{"formula": "monoclinic MgAl4O7", "sg": "C2/c", "xc": "HSE12", "theoretical largest Eg near the Fermi energy [eV]": 6.695, "theoretical energy gap between occupied and unoccupied states [eV]": 6.695}
{"formula": "trigonal ordered In0.25Al0.0625Ga0.6875As0.75Sb0.25", "sg": "P3m1", "xc": "PBE0", "theoretical largest Eg near the Fermi energy [eV]": 0.841, "theoretical energy gap between occupied and unoccupied states [eV]": 0.841}
{"formula": "trigonal ordered Ga0.875Al0.125As", "sg": "P3m1", "xc": "AK13", "theoretical largest Eg near the Fermi energy [eV]": 1.429, "theoretical energy gap between occupied and unoccupied states [eV]": 1.429}
{"formula": "monoclinic ordered Ga0.6Al0.4P0.2As0.8", "sg": "Cm", "xc": "r2SCANh", "theoretical largest Eg near the Fermi energy [eV]": 2.119, "theoretical energy gap between occupied and unoccupied states [eV]": 2.119}
{"formula": "orthorhombic Rb2Pt3S4", "sg": "Fmmm", "case": "neutral vacancy on the platinum sublattice (V(Pt)) (site 2 of 2), supercell of 36 atoms", "xc": "PBEsol", "theoretical largest Eg near the Fermi energy [eV]": 1.098, "theoretical energy gap between occupied and unoccupied states [eV]": 0.027}
{"formula": "monoclinic NaAsS2", "sg": "Cc", "case": "neutral arsenic-on-sodium antisite defect (As(Na)), supercell of 32 atoms", "xc": "HSE06", "theoretical largest Eg near the Fermi energy [eV]": 1.556, "theoretical energy gap between occupied and unoccupied states [eV]": 1.556, "lab value": "undoped NaAsS2 (P21/c): band gap 2.23 eV"}
{"formula": "MgAl2O4 spinel", "sg": "Fd-3m", "case": "palladium-on-aluminum substitution (Pd(Al)), 1 of 16 replaced", "xc": "HSE06", "theoretical largest Eg near the Fermi energy [eV]": 2.465, "theoretical energy gap between occupied and unoccupied states [eV]": 2.465, "total spin magnetic moment of the cell [μB]": 1, "maximum site-projected spin moment [μB]": 0.592}
{"formula": "Na2Ti6O13", "sg": "P-1", "xc": "GFN1-xTB (tight binding)", "theoretical largest Eg near the Fermi energy [eV]": 1.839, "theoretical energy gap between occupied and unoccupied states [eV]": 1.839, "lab value": "Na2Ti6O13 (C2/m): band gap 3.5 eV (powder)"}